First-principles data

Al3PAsSb (P3m1, #156), on the lattice of Ga3PAsSb by r²SCAN0 -> calculated electronic band gap 1.94 eV
NiAg4 (C2/m, #12) by LDA -> calculated electronic band gap 0.00 eV
Ti3C2Si (P6_3/mmc, #194), +1% uniaxial strain along [1-100] by PBEsol -> calculated electronic band gap 0.00 eV; vs measured: unstrained Ti3C2Si (P63/mmc): band gap = 0 eV (a metal, no gap)
ordered Ge0.25Si0.75O2 (Cmmm, #65) by LAK -> calculated electronic band gap 5.08 eV
Mg5Ge3H (I4/mcm, #140) by PBE -> calculated electronic band gap 0.00 eV
MgNiF4 (Cmmm, #65) by LAK -> calculated electronic band gap 3.55 eV
ordered AlP0.25As0.75 (Cm, #8), Cm order with 46% unlike pairs by HSE06@PBE -> calculated electronic band gap 2.03 eV
Ta4WTiC6 (C2/m, #12), +2.4% biaxial strain in the (100) plane by vdW-DF-cx -> calculated electronic band gap 0.00 eV
Ga4TeSeS2 (P3m1) by GW (G₀W₀@PBE) -> calculated electronic band gap 1.29 eV
K2Sr8Si3S5 (Fmm2, #42), at 1.5 GPa by PBE+SOC -> calculated electronic band gap 0.00 eV
ordered Zr0.5Ti0.5Si (Pmc2_1, #26), +2% uniaxial strain along [100], other dimensions held by LDA -> calculated electronic band gap 0.00 eV
Hf3WGe3Si5 (P2, #3) by PBEsol -> calculated electronic band gap 0.00 eV
Na3Cl2Br (P-6m2, #187), +1.5% biaxial strain in the (0001) plane by HSE06+D3(BJ) -> calculated electronic band gap 5.23 eV
LaYO3 (P3m1, #156), at 20 GPa by HSE06@PBE -> calculated electronic band gap 5.79 eV
fluorite-type Al2Cu (Fm-3m), +0.5% biaxial strain in the (111) plane by PBEsol -> calculated electronic band gap 0.00 eV; vs measured: unstrained Al2Cu (Al2Cu type, I4/mcm): band gap = 0 eV (a metal, no gap)
TaO2 (P63/mmc) by optB88-vdW -> calculated electronic band gap 0.00 eV; vs measured: TaO2 (P42/mnm): band gap = 0.3 eV (film, spectroscopic ellipsometry)
In2YAlN4 (P3m1, #156), +2.25% biaxial strain in the (0001) plane by PBE -> calculated electronic band gap 0.71 eV
fluorite-type SiO2 (Fm-3m) by HSE06@PBE -> calculated electronic band gap 3.54 eV; vs measured: SiO2 (phase not stated): band gap = 9.0 eV (300 K)
Li2ScInO4 (I-4m2, #119) by HSEsol -> calculated electronic band gap 4.44 eV
AuCo4In3 (P-6m2, #187), at 7.5 GPa by PBEsol -> calculated electronic band gap 0.00 eV
Hf2TiS3Se3 (Cm, #8), +1.5% biaxial strain in the (001) plane by HSE06 -> calculated electronic band gap 0.94 eV
LaHfNO2 (Pmma, #51) by B3LYP -> calculated electronic band gap 2.76 eV; vs measured: LaHfNO2 (Pnma): band gap = 3.35 eV
ilmenite-type MnNiO3 (R-3), -2.4% biaxial strain in the (11-20) plane by PBEsol -> calculated electronic band gap 0.62 eV; vs measured: MnNiO3 (rhombohedral, R-3): band gap = 2.2 eV (nanostructure, UV-visible absorption)
2H-WTe2 (P63/mmc) by HSE06@PBE -> calculated electronic band gap 1.20 eV; vs measured: WTe2 (1T' monolayer, Pmn21): band gap = 0.06 eV (monolayer, film, doped, ARPES)
MoSe2, sheet by HSE06 -> calculated electronic band gap 2.06 eV
TiSnS4 (P3m1, #156) by GW (G₀W₀@PBE) -> calculated electronic band gap 1.36 eV
ordered W0.25Mo0.75S2 (Pm, #6) by rev-vdW-DF2 -> calculated electronic band gap 0.00 eV
Mg3SSe2 (P-6m2) by HSE06@PBE -> calculated electronic band gap 2.68 eV
Ba3GeS4 (Pm-3m, #221) by optB88-vdW -> calculated electronic band gap 1.16 eV
PtZrSSe3, 2D sheet, +0.75% biaxial strain in its plane by HSE06@PBE -> calculated electronic band gap 1.28 eV
Ti2AlGaO6 (R3), +3% biaxial strain in the (0001) plane by vdW-DF-cx -> calculated electronic band gap 0.00 eV
cubic K2SnCl6 by r2SCAN -> calculated electronic band gap 2.97 eV